{"compound": "CaY2BeO5", "space_group": "Pna21", "method": "DFT-r2SCAN", "bulk modulus [GPa]": 162}
{"compound": "hexagonal Ga₃Mn₅", "space_group": "P6₃/mcm", "method": "DFT-r2SCAN", "bulk modulus [GPa]": 91}
{"compound": "monoclinic Ni₅Ge₃", "space_group": "C2/c", "method": "DFT-r2SCAN", "bulk modulus [GPa]": 177}
{"compound": "monoclinic Ni₃LiO₄", "space_group": "C2/m", "method": "r²SCAN+U", "bulk modulus [GPa]": 179}
{"compound": "tetragonal AlZn₂AgTe₄", "space_group": "I4̄2m", "method": "DFT-r2SCAN", "bulk modulus [GPa]": 49}
{"compound": "monoclinic Nb₃InO₉", "space_group": "P2₁", "method": "DFT-PBEsol", "bulk modulus [GPa]": 92}
{"compound": "orthorhombic ordered CdSe₀.₅S₀.₅", "space_group": "Pna2₁", "method": "r²SCAN+rVV10", "bulk modulus [GPa]": 58}
{"compound": "tetragonal Fe₈C", "space_group": "I4/mmm", "method": "DFT-r2SCAN", "bulk modulus [GPa]": 185}
{"compound": "monoclinic ScO₂", "space_group": "C2/m", "method": "DFT-r2SCAN", "bulk modulus [GPa]": 191}
{"compound": "ScZr3", "space_group": "Pm-3m", "method": "r²SCAN+rVV10", "bulk modulus [GPa]": 82}
{"compound": "tetragonal Cu₂SrS₂", "space_group": "I4₁/amd", "method": "DFT-r2SCAN", "bulk modulus [GPa]": 46}
{"compound": "rhombohedral NbAl₂LiO₆", "space_group": "R3", "method": "DFT-r2SCAN", "bulk modulus [GPa]": 183}
{"compound": "CaCeV2O8", "space_group": "I-4m2", "method": "r²SCAN+rVV10", "bulk modulus [GPa]": 124}
{"compound": "Cu3VTe2S2", "space_group": "Cmm2", "method": "r²SCAN+rVV10", "bulk modulus [GPa]": 44}
{"compound": "tetragonal Th₄SbTe₃", "space_group": "P4/mmm", "method": "r²SCAN+rVV10", "bulk modulus [GPa]": 90}
{"compound": "Sr6Sn2ON", "space_group": "Fm-3m", "method": "DFT-r2SCAN", "bulk modulus [GPa]": 48}
{"compound": "monoclinic V₂Cs₄O₇", "space_group": "C2/m", "method": "r²SCAN+U", "bulk modulus [GPa]": 30}
{"compound": "tetragonal VZrSi", "space_group": "P4/nmm", "method": "r²SCAN+D4", "bulk modulus [GPa]": 165}
{"compound": "trigonal ordered MoSe₁.₅S₀.₅", "space_group": "P3m1", "method": "r²SCAN+rVV10", "bulk modulus [GPa]": 52}
{"compound": "tetragonal WLi₄O₅", "space_group": "I4", "method": "DFT-r2SCAN", "bulk modulus [GPa]": 77}
{"compound": "orthorhombic CoMoSi", "space_group": "Pnma", "method": "DFT-PBEsol", "bulk modulus [GPa]": 264}
{"compound": "orthorhombic NiNbSi₂", "space_group": "Pnma", "method": "DFT-r2SCAN", "bulk modulus [GPa]": 170}
{"compound": "FeTiO3", "space_group": "P-1", "method": "r²SCAN+U", "bulk modulus [GPa]": 185, "experimental value": "FeTiO3 (ilmenite, R-3): bulk modulus 177 GPa (K' fixed at 4, high-pressure X-ray diffraction)"}
{"compound": "orthorhombic CoFeHo", "space_group": "Imma", "method": "DFT-r2SCAN", "bulk modulus [GPa]": 111}
{"compound": "trigonal GaCu₂Sc₃", "space_group": "P3̄m1", "method": "DFT-r2SCAN", "bulk modulus [GPa]": 92}
{"compound": "orthorhombic CuCa₂O₃", "space_group": "Immm", "method": "r²SCAN+U", "bulk modulus [GPa]": 125}
{"compound": "orthorhombic CoWSi", "space_group": "Pnma", "method": "DFT-r2SCAN", "bulk modulus [GPa]": 274}
{"compound": "chalcopyrite GaAs₀.₅P₀.₅", "space_group": "I4̄2d", "method": "DFT-r2SCAN", "bulk modulus [GPa]": 80}
{"compound": "monoclinic Al₃Cu₇Ca₂", "space_group": "P2/m", "method": "DFT-r2SCAN", "bulk modulus [GPa]": 96}
{"compound": "SrNi4O8", "space_group": "R-3m", "method": "DFT-r2SCAN", "bulk modulus [GPa]": 103}
{"compound": "hexagonal Nb₃TiS₆", "space_group": "P6₃22", "method": "DFT-r2SCAN", "bulk modulus [GPa]": 97}
{"compound": "cubic Ca₂Sb₂O₇", "space_group": "Fd3̄m", "method": "DFT-r2SCAN", "bulk modulus [GPa]": 164, "experimental value": "Ca2Sb2O7 (Imma): bulk modulus 154.6 GPa (295 K, high-pressure X-ray diffraction to 9.23 GPa)"}